## YPS4 (P-1, #2)
r²SCAN+rVV10 results
E_form: -1.22 eV atom⁻¹

## Bi2O2S (Pnnm, #58)
r²SCAN results
E_form: -1.04 eV atom⁻¹

## Li2Nd3In4 (C2/m, #12)
r²SCAN results
E_form: -0.56 eV atom⁻¹

## Pt5Al3 (Pbam, #55)
GGA-PBEsol results
E_form: -0.92 eV atom⁻¹
observed: formation enthalpy -704 kJ/mol, or -0.9121 eV/atom (quoted from the de Boer and Pretorius compilations)

## NbAs (I41md, #109)
r²SCAN results
E_form: -0.79 eV atom⁻¹

## Ca3Ni2Ge3 (Cmcm, #63)
r²SCAN results
E_form: -0.60 eV atom⁻¹

## Rb2HfF6 (P-3m1)
r²SCAN results
E_form: -3.70 eV atom⁻¹

## V2SiC (P63/mmc)
r²SCAN results
E_form: -0.59 eV atom⁻¹

## Zr2NiP (P21/m, #11)
r²SCAN results
E_form: -1.08 eV atom⁻¹

## Ta6Cu8Be15 (Fm-3m, #225)
r²SCAN results
E_form: -0.23 eV atom⁻¹

## YFe2Al (R-3m)
r²SCAN results
E_form: -0.19 eV atom⁻¹

## V3O7(OH) (P21/m)
r²SCAN+rVV10 results
E_form: -2.30 eV atom⁻¹

## NbGaGe (Fdd2, #43)
r²SCAN results
E_form: -0.34 eV atom⁻¹

## LaAsP4 (P21/m, #11)
r²SCAN+rVV10 results
E_form: -0.67 eV atom⁻¹

## Cu3AsO4 (I-42m, #121)
r²SCAN results
E_form: -0.72 eV atom⁻¹

## NaInO (C2/m, #12)
r²SCAN results
E_form: -1.14 eV atom⁻¹

## Mg2Sn2AsP3 (C2, #5)
r²SCAN results
E_form: -0.41 eV atom⁻¹

## SrTe3O8 (P42/m)
r²SCAN results
E_form: -1.53 eV atom⁻¹

## Mg3Ni3MnO8 (R-3m)
r²SCAN+U results
E_form: -2.11 eV atom⁻¹

## KMgPO4·H2O (Pmn21)
r²SCAN+rVV10 results
E_form: -2.27 eV atom⁻¹

## ThBi (Fm-3m, #225)
r²SCAN results
E_form: -0.74 eV atom⁻¹

## Ba3(AsO4)2 (R-3m, #166)
r²SCAN results
E_form: -2.52 eV atom⁻¹
observed: formation enthalpy -3421.7 kJ/mol (298.15 K)

## Co21Ge2B6 (Fm-3m, #225)
r²SCAN results
E_form: -0.11 eV atom⁻¹

## Ga4As3P (P-43m)
r²SCAN+rVV10 results
E_form: -0.45 eV atom⁻¹